{"compound": "hcp metallic lead", "method": "DFT-PBEsol", "density of states within about 0.2 eV of the Fermi energy [states/eV per atom]": 0.549, "arithmetic mean of the Voigt and Reuss shear moduli [GPa]": 11.17, "polycrystalline Young's modulus (Hill) [GPa]": 31.03, "c11 [GPa]": 70.83, "c12 [GPa]": 43.33, "c13 [GPa]": 33.83, "experiment": "Pb (Fm-3m): Young's modulus = 16 GPa (thin rod); Pb (fcc, Fm-3m): shear modulus = 5.5 GPa"}
{"compound": "sodium titanium vanadium oxide (NaTi2V6O13)", "space_group": "P1, no. 1", "method": "PBE+U", "ΔH_f [eV atom⁻¹]": -2.70}
{"compound": "SbScAl2O6", "space_group": "R3, no. 146", "method": "SevenNet-0 (machine-learned potential)", "remark": "without LO-TO splitting", "highest phonon wavenumber at q = 0 (without LO–TO splitting) [1/cm]": 721}
{"compound": "cubic perovskite PTO", "method": "DFT-PBEsol", "theoretical energy band gap [eV]": 1.58}
{"compound": "MgCd3Zn2S6", "space_group": "P3m1", "method": "DFT-PBE", "hole effective mass (harmonic mean over directions) [m_e]": 0.436}
{"compound": "tungsten molybdenum oxide (W2MoO9)", "space_group": "P-3m1, no. 164", "system": "+1% biaxial strain in the (0001) plane", "method": "DFT-PBE", "remark": "doubtful", "hole effective mass (harmonic mean over directions) [m_e]": 1.746}
{"compound": "ordered Mg0.5Hg0.5Se", "space_group": "R3m, no. 160", "method": "DFT (LDA)", "remark": "without LO-TO splitting", "highest phonon wavenumber at q = 0 (without LO–TO splitting) [1/cm]": 279}
{"compound": "CdMg3S2Se2", "space_group": "P3m1, no. 156", "method": "DFT-PBEsol", "conduction-band effective mass [m_e]": 0.19}
{"compound": "theta-aluminum oxide", "system": "+1.2% uniaxial strain along [001]", "method": "DFT-PBEsol", "E(ε) − E(0) [meV atom⁻¹]": 1.083, "axial stress under uniaxial loading (tensile positive) [GPa]": 3.236}
{"compound": "Hf5Nb2N7", "space_group": "C2/m", "method": "DFT (LDA)", "theoretical energy band gap [eV]": 0.00}
{"compound": "intermetallic NbIn7", "space_group": "Im-3m, no. 229", "method": "DFT-PBE", "density of states within about 0.2 eV of the Fermi energy [states/eV per atom]": 0.858}
{"compound": "γ-triphosphorus pentanitride", "method": "PBEsol+D3(BJ)", "conduction-band effective mass [m_e]": 0.86}
{"compound": "ordered Cd0.5Zn0.5S", "space_group": "P-6m2, no. 187", "system": "started as P-6m2", "method": "HSE06@PBE", "theoretical energy band gap [eV]": 1.61}
{"compound": "CdHgZn2S4", "space_group": "P3m1", "system": "-2% biaxial strain in the (0001) plane", "method": "DFT (r2SCAN)", "lattice strain perpendicular to the (0001) planes [%]": 1.432}
{"compound": "Bi3AsSeTe5", "space_group": "Cm, no. 8", "method": "PET-OMAD-S (machine-learned potential)", "min. optical phonon freq. at Γ (imag. as negative) [1/cm]": 38.22}
{"compound": "niobium titanium molybdenum sulfide (Nb2TiMoS8)", "space_group": "Cm, no. 8", "method": "DFT (r2SCAN)", "density of states within about 0.4 eV of the Fermi energy [states/eV per atom]": 0.327}
{"compound": "hexagonal delafossite copper scandium oxide", "method": "rigid-ion Morse (force field)", "volume [Å^3/atom]": 12.7, "experiment": "volume = 12.79 Å³/atom (250 K, diffraction)"}
{"compound": "zinc-blende FeN", "space_group": "F-43m", "system": "+0.5% biaxial strain in the (001) plane", "method": "PET-OMat-S (machine-learned potential)", "remark": "without LO-TO splitting", "highest phonon wavenumber at q = 0 (without LO–TO splitting) [1/cm]": 609}
{"compound": "AlNbO4", "space_group": "P-4m2", "method": "DFT (r2SCAN)", "remark": "doubtful", "conduction-band effective mass [m_e]": 0.76}
{"compound": "AuInSe2", "system": "sheet", "method": "DFT-PBE", "ionization energy [eV]": 4.53}
{"compound": "potassium gold chloride (KAuCl2)", "space_group": "Amm2, no. 38", "method": "revPBE", "ΔH_f [eV atom⁻¹]": -0.99}
{"compound": "monoclinic hafnia", "space_group": "P21/c, no. 14", "system": "+1.2% biaxial strain in the (001) plane", "method": "PET-MAD-S 1.6 (machine-learned potential)", "E(ε) − E(0) [meV atom⁻¹]": 4.295, "avg. in-plane stress (+ = tension) [GPa]": 4.916}
{"compound": "intermetallic CoAgCu4", "space_group": "Cm, no. 8", "method": "PET-OMat-S (machine-learned potential)", "ΔH_f [eV atom⁻¹]": 0.19}
{"compound": "Hf2PtS5Se", "system": "free-standing 2D crystal", "method": "WC", "hole effective mass (harmonic mean over directions) [m_e]": 0.283}